Calculated properties

SnCdSe2 in P63mc was studied in rVV10, where its V/N equals 30.7 Å³ per atom.
Within PET-OMat-S (machine-learned potential), Ta4ZnAlN2 in P-6m2 is found to have a V/N of 14.0 Å³ per atom.
Ga3PAsSb in Imm2 was studied in optB88-vdW, where its V/N equals 24.6 Å³ per atom.
BaTeO3 in P21/m was studied in DFT-PBEsol, where its V/N equals 18.1 Å³ per atom. Measurements on it find a volume of 18.76 Å³/atom (diffraction).
CsAlS2 in Ama2 was studied in PET-OMAD-S (machine-learned potential), where its V/N equals 33.3 Å³ per atom.
Within WC, LuGa3Al2 in P-3m1 is found to have a V/N of 17.9 Å³ per atom.
Hf2TiCoV4Ge4 in Amm2 (at 15 GPa) was studied in r2SCAN+rVV10, where its V/N equals 14.2 Å³ per atom.
ordered Cs0.5RbNa1.5As in R-3m was studied in hybrid DFT (HSE06), where its V/N equals 38.5 Å³ per atom.
Within PET-OMat-S (machine-learned potential), Y2C electride in R-3m is found to have a V/N of 22.9 Å³ per atom. In the lab, it shows a volume of 22.71 Å³/atom (diffraction).
Within DFT (LDA), Rh2CuGe in Fm-3m is found to have a V/N of 12.6 Å³ per atom.
SrLa2O4 in Fd-3m was studied in DFT-PBEsol, where its V/N equals 19.2 Å³ per atom.
Ti2NbMo5 in C2/m was studied in hybrid DFT (HSE06), where its V/N equals 15.7 Å³ per atom.
Ag2ZnSiO4 in Pc (+0.5% uniaxial strain parallel to [001]) was studied in HSE12, where its V/N equals 13.1 Å³ per atom. Experimentally, unstrained Ag2ZnSiO4 (Pc) has a volume of 12.98 Å³/atom (diffraction).
Within MACE-MPA-0 (machine-learned potential), CuCrSe2 in R3m is found to have a V/N of 19.7 Å³ per atom. Measurements on it find a volume of 18.89 Å³/atom (diffraction).
rhombohedral Bi2Se3 in R-3m (-1.2% uniaxial strain parallel to [11-20]) was studied in optB88-vdW, where its V/N equals 29.4 Å³ per atom. When unstrained Bi2Se3 (R-3m) is measured, the volume is 28.38 Å³/atom (diffraction).
ZrSn2S4Se2 in Cm was studied in DFT (LDA), where its V/N equals 22.8 Å³ per atom.
CsIF6 in R-3m was studied in DFT (r2SCAN), where its V/N equals 19.9 Å³ per atom.
Ca2Pd2CoNiP4 in C222 was studied in r2SCAN+rVV10, where its V/N equals 15.3 Å³ per atom.
Within SevenNet-l3i5 (machine-learned potential), NiPtCuAl in Pmmm is found to have a V/N of 13.0 Å³ per atom.
Ag2GeTe2O in Cmc2_1 was studied in r2SCAN+rVV10, where its V/N equals 25.4 Å³ per atom.
Within DFT (r2SCAN), CaV2O4 in Fd-3m is found to have a V/N of 11.9 Å³ per atom. In experiments on CaV2O4 (Pnma), the volume is 10.54 Å³/atom (diffraction).
Within HSEsol, Cd4Co in I4/m (+0.75% biaxial strain in the (001) plane) is found to have a V/N of 18.1 Å³ per atom.
Al4PAs3 in Pmm2 (-1.5% uniaxial strain along [001]) was studied in GFN1-xTB (tight binding), where its V/N equals 21.5 Å³ per atom.
Within hybrid DFT (HSE06), Mo2IrRh in I4/mmm is found to have a V/N of 14.4 Å³ per atom.
ScZrP2 in R-3m was studied in PET-OMAD-S (machine-learned potential), where its V/N equals 17.9 Å³ per atom.
As2S3 in Pnma was studied in optB88-vdW, where its V/N equals 22.3 Å³ per atom. In the lab, As2S3 (P21/c) shows a volume of 23.38 Å³/atom (diffraction).
Within DFT (r2SCAN), ordered CdSe0.5Te0.5 in R3m is found to have a V/N of 32.0 Å³ per atom.
Within DFT-PBEsol, ordered KBa0.5Sr0.5Sb in P-4m2 is found to have a V/N of 43.1 Å³ per atom.
ordered SnHg2Se2.5Te0.5 in P3m1 was studied in DFT-PBEsol, where its V/N equals 30.2 Å³ per atom.
Mg6HfO8 in Fm-3m was studied in DFT-PBEsol, where its V/N equals 10.5 Å³ per atom.
Within DFT-PBEsol, Ge9C in R3m is found to have a V/N of 20.7 Å³ per atom.
Within hybrid DFT (HSE06), ordered GaP0.2Sb0.8 in R3m is found to have a V/N of 27.2 Å³ per atom.